rock-salt NaBr
functional: revTPSS
remark: without LO-TO splitting
highest Γ-point phonon frequency: 133 cm^-1
measured: NaBr (Fm-3m): highest zone-centre phonon = 135 cm⁻¹ (film, far-infrared transmission)

rock-salt MgS [Fm-3m]
functional: r2SCAN+D3
remark: without LO-TO splitting
highest Γ-point phonon frequency: 250 cm^-1
measured: highest zone-centre phonon = 240 cm⁻¹ (infrared spectroscopy)

delafossite CuInO2
functional: HSE06
remark: without LO-TO splitting
highest Γ-point phonon frequency: 675 cm^-1
measured: highest zone-centre phonon = 678 cm⁻¹ (3-layer polytype, powder, Raman)

cubic perovskite SrTiO3
functional: PET-OMAD, harmonic, on a structure that the potential relaxed and DFT didn't
remark: without LO-TO splitting
highest Γ-point phonon frequency: 520 cm^-1
measured: highest zone-centre phonon = 544 cm⁻¹ (cubic perovskite, single crystal, 300 K, infrared ellipsometry)

LaVO4 [P21/c]
functional: SCAN
remark: without LO-TO splitting
highest Γ-point phonon frequency: 902 cm^-1
measured: highest zone-centre phonon = 881 cm⁻¹ (monazite, infrared)

geikielite (MgTiO3) [R-3]
functional: PET-OMat, harmonic, on a structure that the potential relaxed and DFT didn't
remark: without LO-TO splitting
highest Γ-point phonon frequency: 689 cm^-1
measured: highest zone-centre phonon = 714 cm⁻¹ (powder, 293 K, Raman spectroscopy)

anatase TiO2
functional: PBE+D3
remark: without LO-TO splitting
highest Γ-point phonon frequency: 612 cm^-1
measured: highest zone-centre phonon = 639 cm⁻¹ (anatase, powder, Raman)

pyrochlore Y2Ti2O7
functional: r2SCAN+D3
remark: without LO-TO splitting
highest Γ-point phonon frequency: 793 cm^-1

rock-salt BaO [Fm-3m]
functional: r2SCAN+D4
remark: without LO-TO splitting
highest Γ-point phonon frequency: 106 cm^-1
measured: highest zone-centre phonon = 146 cm⁻¹ (infrared TO mode)

1T-ZrSe2 [P-3m1]
functional: PET-OMAD, harmonic, on a structure that the potential relaxed and DFT didn't
remark: without LO-TO splitting
highest Γ-point phonon frequency: 252 cm^-1

rhombohedral Bi2Te3
functional: r2SCAN0
remark: without LO-TO splitting
highest Γ-point phonon frequency: 152 cm^-1
measured: highest zone-centre phonon = 134 cm⁻¹ (tetradymite, Raman spectroscopy)

ferroelectric NaNO2
functional: PET-OMAD, harmonic, on a structure that the potential relaxed and DFT didn't
remark: without LO-TO splitting
highest Γ-point phonon frequency: 1344 cm^-1
measured: highest zone-centre phonon = 1327 cm⁻¹ (powder, Raman)

Nb2AlC MAX phase [P63/mmc]
functional: vdW-DF-cx
remark: without LO-TO splitting
highest Γ-point phonon frequency: 649 cm^-1

rock-salt AgBr
functional: PET-OMat, harmonic, on a structure that the potential relaxed and DFT didn't
remark: without LO-TO splitting
highest Γ-point phonon frequency: 70 cm^-1
measured: highest zone-centre phonon = 79 cm⁻¹ (290 K, far-infrared reflection)

rutile MgF2
functional: LAK
remark: without LO-TO splitting
highest Γ-point phonon frequency: 529 cm^-1
measured: highest zone-centre phonon = 511.2 cm⁻¹ (rutile, single crystal, 300 K, Raman spectroscopy)

rutile-type MnF2
functional: r2SCANh
remark: without LO-TO splitting
highest Γ-point phonon frequency: 484 cm^-1
measured: highest zone-centre phonon = 480.5 cm⁻¹ (rutile, antiferromagnetic, 5 K, Raman scattering)

rock-salt CrN [Fm-3m]
functional: PBE0
remark: without LO-TO splitting
highest Γ-point phonon frequency: 417 cm^-1
measured: CrN (Fm-3m): highest zone-centre phonon = 403 cm⁻¹ (film, 300 K, far-infrared ellipsometry)

zircon-type ErPO4
functional: B3LYP
remark: without LO-TO splitting
highest Γ-point phonon frequency: 1052 cm^-1
measured: highest zone-centre phonon = 1058 cm⁻¹ (295 K, micro-Raman)

RbFeMo2O8 [P-3m1]
functional: PBEsol
remark: without LO-TO splitting
highest Γ-point phonon frequency: 946 cm^-1

Na2IrO3 [C2/m]
functional: MS2
remark: without LO-TO splitting
highest Γ-point phonon frequency: 571 cm^-1

olivine LiNiPO4
functional: r2SCAN+rVV10
remark: without LO-TO splitting
highest Γ-point phonon frequency: 1135 cm^-1

KPb2Cl5 [P2_1/c]
functional: optB88-vdW
remark: it relaxed far from the starting structure; without LO-TO splitting
highest Γ-point phonon frequency: 214 cm^-1

Cu2ZnSnSe4 [I-42m]
functional: r2SCAN
remark: without LO-TO splitting
highest Γ-point phonon frequency: 228 cm^-1
measured: Cu2ZnSnSe4 (I-4): highest zone-centre phonon = 236 cm⁻¹ (powder, Raman)

halite (NaCl)
functional: BEEF-vdW
remark: without LO-TO splitting
highest Γ-point phonon frequency: 156 cm^-1
measured: NaCl (Fm-3m): highest zone-centre phonon = 164 cm⁻¹ (film, far-infrared transmission)

1T-ZrS2 [P-3m1]
functional: PBE
remark: without LO-TO splitting
highest Γ-point phonon frequency: 319 cm^-1
measured: highest zone-centre phonon = 335 cm⁻¹ (Raman at room temperature)

double perovskite Cs2NaFeCl6 [Fm-3m]
functional: optB88-vdW
remark: without LO-TO splitting
highest Γ-point phonon frequency: 281 cm^-1
measured: highest zone-centre phonon = 299.7 cm⁻¹ (single crystal, 110 K, polarised Raman scattering)

scheelite-type BaMoO4 [I41/a]
functional: revPBE+D3
remark: without LO-TO splitting
highest Γ-point phonon frequency: 880 cm^-1
measured: highest zone-centre phonon = 892 cm⁻¹ (spontaneous Raman)

ZrS3 [P2_1/m]
functional: vdW-DF-cx
remark: without LO-TO splitting
highest Γ-point phonon frequency: 507 cm^-1
measured: highest zone-centre phonon = 530 cm⁻¹ (Raman)

413 MAX phase AlTi4N3
functional: BLYP
remark: without LO-TO splitting
highest Γ-point phonon frequency: 569 cm^-1
measured: highest zone-centre phonon = 596 cm⁻¹ (highest Raman-active mode, E1g, Raman spectroscopy)

cubic GaP
functional: PBE+D3
remark: without LO-TO splitting
highest Γ-point phonon frequency: 359 cm^-1
measured: highest zone-centre phonon = 367 cm⁻¹ (zinc blende, Raman spectroscopy)

scheelite SrWO4 [I4_1/a]
functional: vdW-DF-cx
remark: without LO-TO splitting
highest Γ-point phonon frequency: 913 cm^-1
measured: highest zone-centre phonon = 921 cm⁻¹ (room-temperature Raman scattering)

pyrochlore La2Hf2O7 [Fd-3m]
functional: AM05
remark: without LO-TO splitting
highest Γ-point phonon frequency: 753 cm^-1
measured: highest zone-centre phonon = 755 cm⁻¹ (pyrochlore, powder, highest Raman-active mode, F2g, Raman spectroscopy)